## double perovskite Ca2CoOsO6
r²SCAN+U results
atomic volume: 11.5 Å3/atom

## CePtSi3 (I4mm)
DFT-r2SCAN results
theoretical VBM–CBM gap: 0.00 eV
experimental value: band gap = 0 eV (BaNiSn3 type, a metal, no gap)

## In2SnTe4 (No. 15)
r²SCAN+rVV10 results
atomic volume: 34.4 Å3/atom

## SrAl2O4 (No. 82)
DFT-HSE06 results
theoretical direct gap E_g^dir: 6.09 eV
experimental value: SrAl2O4 (P21): optical gap = 6.5 eV (onset of fundamental absorption in VUV spectra)

## U3Ni3Bi4 (No. 220)
DFT-r2SCAN results
atomic volume: 22.4 Å3/atom

## MnCrF6 (No. 139)
DFT-r2SCAN results
calculated density: 3.29 g cm⁻³
energy relative to competing phases: 58 meV atom⁻¹
cohesive energy per atom: 4.41 eV/atom

## Bi2GeO5 (Cmc21)
DFT-PBE results
calculated density: 7.77 g cm⁻³
energy relative to competing phases: 10 meV atom⁻¹
cohesive energy per atom: 4.45 eV/atom

## La5C2I9 (No. 45)
DFT-HSE06 results
theoretical VBM–CBM gap: 1.89 eV

## FeCr3S6 (No. 148)
DFT-r2SCAN results
theoretical direct gap E_g^dir: 0.22 eV

## AgCrTiS4 (No. 74)
DFT-r2SCAN results
atomic volume: 19.2 Å3/atom

## K2AgSb (No. 63)
DFT-r2SCAN results
atomic volume: 34.2 Å3/atom
experimental value: K2AgSb (C2221): volume = 33.97 Å³/atom (diffraction)

## FeRuO3F2 (Amm2)
DFT-r2SCAN results
atomic volume: 12.9 Å3/atom